DFT results

| crystal | space group | system | observed | method | remark | result |
|---|---|---|---|---|---|---|
| Pb6SSe2Te3 | C2, #5 | - | - | PET-OMAD-S (machine-learned potential) | - | bulk modulus B 45 GPa |
| zinc-blende hafnium carbide | - | under uniaxial strain of +2.4% in the [111] direction | - | GGA-PBEsol | - | elastic strain energy 4.383 meV atom⁻¹; σ (uniaxial, tension positive) 3.993 GPa |
| V2Se5 | I4/mmm, #139 | - | - | GGA-PBEsol | - | electronic density of states near the Fermi level (within about 0.2 eV) 0.746 states/eV per atom; elastic modulus C11 68.61 GPa; elastic modulus C12 90.98 GPa; elastic modulus C13 36.37 GPa; elastic modulus C33 43.19 GPa; elastic modulus C44 7.89 GPa |
| B2PN | - | 2D sheet, strained +1.5% along both in-plane axes | - | WC | - | E_vac − E_CBM 3.30 eV |
| ordered Mg0.2Hg0.8Te | I-4m2, #119 | shear strain of +1.5% between the [110] and [001] directions | - | GGA-PBEsol | - | average nearest-neighbor distance ⟨d_NN⟩ 2.809 Å; shortest center-to-vertex distance in the Mg coordination polyhedron 2.785 Å; longest Mg bond length in the first coordination shell 2.793 Å |
| SiGe | P3m1 | +1.5% uniaxial strain along [0001] | Si0.5Ge0.5 (diamond-type random alloy, Fd-3m): highest zone-centre phonon 490 cm⁻¹ (film, 300 K, Raman scattering) | Tersoff (force field) | without LO-TO splitting | maximum zone-center phonon frequency (no LO-TO splitting) 503 cm⁻¹ |
| Sr2NbSnO6 | P4/mmm, #123 | - | - | MACE-MPA-0 (machine-learned potential) | - | ΔE_f -2.61 eV/atom |
| FeCo4Ni3 | P-4m2, #115 | - | - | MEAM (force field) | - | elastic modulus C44 101.0 GPa; VRH Poisson's ratio 0.317; longitudinal sound speed in the polycrystalline material 6.024 km/s; aggregate shear-wave velocity V_S 3.121 km/s; elastic-constant Debye temperature T_D 465.4 K |
| ordered CdS0.2Se0.4Te0.4 | Imm2, #44 | - | - | LDA | - | directional harmonic mean hole mass ⟨1/m_h*⟩⁻¹ 0.110 mₑ |
| ordered Sn0.5Ge0.5 | C2/m, #12 | (010)-plane biaxial strain: +4.5% | - | rSCAN | doubtful | mean magnitude of the group velocity on the Fermi surface 9.876 10⁵ m/s |
| W3MoO12 | Amm2 | - | - | GGA-PBE | - | ΔE_f -2.10 eV/atom |
| Be4TeO7 | F-43m, #216 | - | - | GGA-PBEsol | without LO-TO splitting | maximum zone-center phonon frequency (no LO-TO splitting) 965 cm⁻¹ |
| Au2BiS3 | P21/c, #14 | - | - | GGA-PBE | - | calculated E_g (direct) 0.752 eV |
| Zr2TaMoC4 | C2/m, #12 | (100)-plane biaxial strain: +1.5% | - | PET-OMat-S (machine-learned potential) | - | mean atomic volume 12.0 Å3/atom |
| TiSiC2 | P3m1, #156 | - | - | HSE06 | - | calculated electronic band gap 1.91 eV |
| Ag5NBr2 | R-3m, #166 | - | - | r²SCAN | - | electronic density of states near the Fermi level (within about 0.2 eV) 0.183 states/eV per atom |